Computed values

1. Heusler Ni2VGa: PBE cell volume per atom 12 Å3/atom [measured: volume = 12.23 Å³/atom (diffraction)]
2. GaV4S8 (F-43m, No. 216): PBEsol cell volume per atom 17 Å3/atom [measured: volume = 17.34 Å³/atom (diffraction)]
3. wurtzite aluminum nitride (P63mc, No. 186): PBE cell volume per atom 11 Å3/atom [measured: volume = 10.43 Å³/atom (diffraction)]
4. scheelite-type calcium molybdate: rVV10 cell volume per atom 13 Å3/atom [measured: volume = 12.99 Å³/atom (298 K, diffraction)]
5. FeOCl (Pmmn): r²SCAN cell volume per atom 17 Å3/atom [measured: volume = 16.47 Å³/atom (diffraction)]
6. bismuth telluroiodide (BiTeI) (P3m1, No. 156): B3LYP (remark: it relaxed far from the starting structure) cell volume per atom 63 Å3/atom
7. β-magnesium molybdate: r²SCAN+D4 cell volume per atom 13 Å3/atom [measured: volume = 13.23 Å³/atom (293 K, diffraction)]
8. Mg2GeSe4 (Pnma, No. 62): HSE06+D3 cell volume per atom 23 Å3/atom
9. ScOs2 (P63/mmc): r²SCAN cell volume per atom 17 Å3/atom
10. hexagonal cadmium selenide: rVV10 cell volume per atom 30 Å3/atom [measured: volume = 28.05 Å³/atom (diffraction)]
11. D022 vanadium trialuminide: MACE-MPA-0 (a learned potential that was trained on PBE), at its own relaxed structure and not DFT's cell volume per atom 14 Å3/atom
12. Tl4CdI6 (P4/mnc, No. 128): BEEF-vdW cell volume per atom 43 Å3/atom [measured: volume = 37.12 Å³/atom (diffraction)]
13. B2 YIr: HSEsol cell volume per atom 19 Å3/atom [measured: volume = 19.65 Å³/atom (diffraction)]
14. kyawthuite (bismuth antimonate): r²SCAN+D3 cell volume per atom 13 Å3/atom [measured: volume = 12.86 Å³/atom (293 K, diffraction)]
15. antifluorite rubidium monoxide (Fm-3m, No. 225): r²SCAN cell volume per atom 26 Å3/atom [measured: volume = 25.52 Å³/atom (diffraction)]
16. AgPd(IO3)3 (P-1, No. 2): r²SCANh cell volume per atom 16 Å3/atom [measured: volume = 15.61 Å³/atom (173 K, diffraction)]
17. CdI2-type vanadium(II) chloride (P-3m1, No. 164): LDA cell volume per atom 18 Å3/atom
18. defect chalcopyrite mercury gallium selenide (I-4, No. 82): PBEsol cell volume per atom 25 Å3/atom
19. ZnCr2Se4 (Fd-3m): r²SCAN0 cell volume per atom 21 Å3/atom
20. dichromium nitride (Cr2N) (P-31m, No. 162): MACE-MPA-0 (a learned potential that was trained on PBE), at its own relaxed structure and not DFT's cell volume per atom 9 Å3/atom [measured: volume = 9.97 Å³/atom (diffraction)]
21. K2SiO3 (P21/c): MS2 cell volume per atom 17 Å3/atom [measured: volume = 16.80 Å³/atom (diffraction)]
22. β-CdP2 (P43212): PBE cell volume per atom 24 Å3/atom [measured: volume = 23.04 Å³/atom (diffraction)]
23. cesium hexafluorohafnate (Cs2HfF6) (P-3m1, No. 164): vdW-DF3-opt2 cell volume per atom 19 Å3/atom [measured: volume = 19.65 Å³/atom (diffraction)]
24. Pb3(B3O7)(NO3) (Pnma, No. 62): r²SCAN+rVV10 cell volume per atom 13 Å3/atom [measured: volume = 13.46 Å³/atom (293 K, diffraction)]
25. EuCd2P2 (P-3m1, No. 164): optB88-vdW cell volume per atom 23 Å3/atom
26. AgTe (Pnma, No. 62): r²SCAN cell volume per atom 27 Å3/atom [measured: volume = 25.74 Å³/atom (diffraction)]
27. Pb2NbO2(SeO3)2Cl (P21, No. 4): vdW-DF-cx cell volume per atom 16 Å3/atom [measured: volume = 16.40 Å³/atom (293 K, diffraction)]
28. hexagonal rhenium diboride: optB88-vdW cell volume per atom 9 Å3/atom [measured: volume = 9.08 Å³/atom (diffraction)]
29. C15 LaIr2: r²SCAN cell volume per atom 19 Å3/atom [measured: volume = 18.92 Å³/atom (diffraction)]
30. Heusler Rh2MnGe (Fm-3m, No. 225): r²SCAN+rVV10 cell volume per atom 14 Å3/atom
31. Sr2Si5N8 (Pmn21, No. 31): BEEF-vdW cell volume per atom 12 Å3/atom
32. ErAu2 (I4/mmm, No. 139): PBE+D3 cell volume per atom 20 Å3/atom [measured: volume = 19.94 Å³/atom (diffraction)]